1. Pd₆TlTe₂ (I4mm): r2SCAN+rVV10 volume 18.9 Å³ per atom
2. IrSiP (Pmn21): vdW-DF3-opt2 volume 15.2 Å³ per atom
3. defect chalcopyrite ZnGa2Te4 (I-4): r2SCAN volume 30.8 Å³ per atom
4. lithium aluminum tetrafluoride (LiAlF₄) (C2/c): r2SCAN volume 11.2 Å³ per atom
5. ScTeI (P2₁/m): r2SCAN+D4 volume 33.9 Å³ per atom
6. ordered BaHf₀.₈₇₅Ti₀.₁₂₅O₃ (P4mm): r2SCAN volume 14.4 Å³ per atom
7. KSrTaO₄ (I4mm): r2SCAN volume 14.7 Å³ per atom
8. thallium tin triiodide (TlSnI₃) (Cmcm): r2SCAN+rVV10 volume 39.4 Å³ per atom
9. TaBr₂F₂ (Cmmm): rev-vdW-DF2 volume 21.5 Å³ per atom
10. Sc(SCN)S (P2₁/m): r2SCAN+rVV10 volume 22.2 Å³ per atom
11. Tc₅ZnGa₃Si₆ (Cc): r2SCAN volume 13.3 Å³ per atom
12. KHoTi₂O₆ (Pmc2₁): r2SCAN volume 11.5 Å³ per atom
13. Sr₂BiNbO₆ (R3): r2SCAN volume 15.7 Å³ per atom
14. RbLiZnS₂ (I-4m2): r2SCAN volume 21.6 Å³ per atom
15. Zr3P (I-4): r2SCAN volume 19.8 Å³ per atom
16. CsNa₂Au₃Bi₂ (R-3m): r2SCAN+rVV10 volume 29.1 Å³ per atom
17. KAlP₂O₇ (P2₁/c): r2SCAN+rVV10 volume 12.2 Å³ per atom; vs experiment: volume 12.34 Å³/atom (diffraction)
18. KBa₂AgO₄ (P4/mmm): r2SCAN+rVV10 volume 17.5 Å³ per atom
19. Sr₂PtGaGe₂ (Fmmm): r2SCAN+rVV10 volume 24.3 Å³ per atom
20. Cs2NiP2 (Cmcm): r2SCAN+rVV10 volume 29.1 Å³ per atom
21. Rh₂Al₉ (P2₁/c): r2SCAN volume 15.9 Å³ per atom; vs experiment: volume 16.11 Å³/atom (diffraction)
22. Cu₂Al₃ (P-3m1): r2SCAN volume 14.6 Å³ per atom
23. lead chloroiodide (PbICl) (Pnma): r2SCAN volume 32.6 Å³ per atom
24. Tb5O4I3Cl4 (R-3): r2SCAN+rVV10 volume 26.3 Å³ per atom